First-principles data

Task: estimate the DFT (r2SCAN) result for KO2 in Immm.
Answer: calculated minimum direct band gap 0.48 eV

Task: estimate the hybrid DFT (HSE06) result for LiMgSiS in No. 166.
Answer: calculated minimum direct band gap 1.50 eV

Q: What does HSE06+D3 give for MgSnSb2 in No. 122?
A: The calculated minimum direct band gap is 1.25 eV, the mass per unit volume is 4.88 g/cm^3 and the decomposition energy (negative if stable) is 83 meV atom⁻¹.

Task: estimate the hybrid DFT (HSE06) result for NdPaO4 in No. 166 (remark: 4f levels left out).
Answer: calculated minimum direct band gap 5.12 eV

Q: What does hybrid DFT (HSE06) give for MgAl2Te4 in No. 121?
A: The calculated minimum direct band gap is 2.28 eV and the calculated fundamental gap including spin–orbit effects is 2.02 eV.

Q: What does hybrid DFT (HSE06) give for (SF6)(F2) in R-3?
A: The calculated minimum direct band gap is 6.85 eV.

Q: What does HSE06+D3 give for AlTe in C2/m?
A: The calculated minimum direct band gap is 2.15 eV, the calculated fundamental gap including spin–orbit effects is 1.79 eV, the mass per unit volume is 4.39 g/cm^3 and the decomposition energy (negative if stable) is 11 meV atom⁻¹.

Q: What does hybrid DFT (HSE06) give for Ca4PrTb3Al4Te16 in No. 1 (remark: 4f levels left out)?
A: The calculated minimum direct band gap is 1.99 eV and the calculated fundamental gap including spin–orbit effects is 1.63 eV.

Task: estimate the hybrid DFT (HSE06) result for CsTlTe in No. 11.
Answer: calculated minimum direct band gap 2.24 eV and calculated fundamental gap including spin–orbit effects 1.79 eV

Q: What does hybrid DFT (HSE06) give for GeSi7 in Pmma?
A: The calculated minimum direct band gap is 1.03 eV and the calculated fundamental gap including spin–orbit effects is 1.00 eV.

Task: estimate the hybrid DFT (HSE06) result for double perovskite strontium yttrium tantalate.
Answer: calculated minimum direct band gap 5.53 eV
When Sr2YTaO6 (P21/c) is measured, the optical gap is 4.7 eV (at room temperature, from the onset of optical absorption).

Q: What does hybrid DFT (HSE06) give for Li6MgTe4 in No. 137?
A: The calculated minimum direct band gap is 3.33 eV.

Q: What does r2SCAN+rVV10 give for NaMgSb in No. 216?
A: The calculated minimum direct band gap is 1.74 eV.

Q: What does hybrid DFT (HSE06) give for HgBe2Te3 in No. 119?
A: The calculated minimum direct band gap is 1.96 eV.

Q: What does hybrid DFT (HSE06) give for NaLi2In3Rh4F24 in R-3?
A: The calculated minimum direct band gap is 3.54 eV.

Q: What does HSE06+D3 give for B3P2N in No. 36?
A: The calculated minimum direct band gap is 2.57 eV, the mass per unit volume is 3.25 g/cm^3 and the decomposition energy (negative if stable) is 309 meV atom⁻¹.

Q: What does DFT (r2SCAN) give for Cd2InGaGe2N6 in No. 4?
A: The calculated minimum direct band gap is 0.95 eV.

Q: What does hybrid DFT (HSE06) give for IrS2 in Pnma?
A: The calculated minimum direct band gap is 1.18 eV.
Experimentally, it has a band gap of 0.9 eV (powder, 300 K, optical absorption).

Q: What does hybrid DFT (HSE06) give for ordered TiSe1.5S1.5 in No. 6?
A: The calculated minimum direct band gap is 1.08 eV and the calculated fundamental gap including spin–orbit effects is 0.88 eV.

Q: What does hybrid DFT (HSE06) give for Ba4Sc6O13 in No. 45?
A: The calculated minimum direct band gap is 4.86 eV and the calculated fundamental gap including spin–orbit effects is 4.86 eV.

Task: estimate the hybrid DFT (HSE06) result for Li4CdGe2Te3Se4 in No. 5.
Answer: calculated minimum direct band gap 2.43 eV and calculated fundamental gap including spin–orbit effects 2.21 eV

Q: What does hybrid DFT (HSE06) give for TeSe3O in No. 1?
A: The calculated minimum direct band gap is 2.11 eV and the calculated fundamental gap including spin–orbit effects is 1.71 eV.

Task: estimate the DFT (r2SCAN) result for cubic K2Sn2O3.
Answer: calculated minimum direct band gap 1.54 eV

Q: What does DFT (r2SCAN) give for Cu2GaAlTe4 in No. 82?
A: The calculated minimum direct band gap is 1.06 eV.
Measurements on Cu2GaAlTe4 (alloy, I-42d) find a band gap of 1.65 eV (film, optical absorption).

Task: estimate the hybrid DFT (HSE06) result for Ga4Sb3Se4 in No. 149.
Answer: calculated minimum direct band gap 1.01 eV and calculated fundamental gap including spin–orbit effects 0.87 eV

Task: estimate the hybrid DFT (HSE06) result for InGe3O3N3 in P-31m.
Answer: calculated minimum direct band gap 3.90 eV, calculated fundamental gap including spin–orbit effects 3.68 eV, mass per unit volume 5.54 g/cm^3 and decomposition energy (negative if stable) 83 meV atom⁻¹

Task: estimate the hybrid DFT (HSE06) result for thallium(III) oxide in No. 206 (non-spin-polarized).
Answer: calculated minimum direct band gap 0.29 eV and mass per unit volume 10.36 g/cm^3
When Tl2O3 (Ia-3) is measured, the band gap is 1.4 eV (degenerate n-type) and the density is 10.19 g/cm³.

Q: What does hybrid DFT (HSE06) give for LaTh2NbO8 in I-42m?
A: The calculated minimum direct band gap is 5.41 eV.

Q: What does hybrid DFT (HSE06) give for MgGa3SnP5 in No. 1?
A: The calculated minimum direct band gap is 2.30 eV and the calculated fundamental gap including spin–orbit effects is 2.24 eV.

Q: What does hybrid DFT (HSE06) give for Th2CdZnAs2N2 in No. 160?
A: The calculated minimum direct band gap is 1.27 eV and the calculated fundamental gap including spin–orbit effects is 1.05 eV.

Q: What does hybrid DFT (HSE06) give for lead sulfide in No. 2?
A: The calculated minimum direct band gap is 1.80 eV.
As measured, PbS (rocksalt, Fm-3m) has a smallest direct gap of 0.41 eV (300 K, direct).

Task: estimate the hybrid DFT (HSE06) result for La6Ac2O10NF in P2/m.
Answer: calculated minimum direct band gap 3.57 eV and calculated fundamental gap including spin–orbit effects 3.49 eV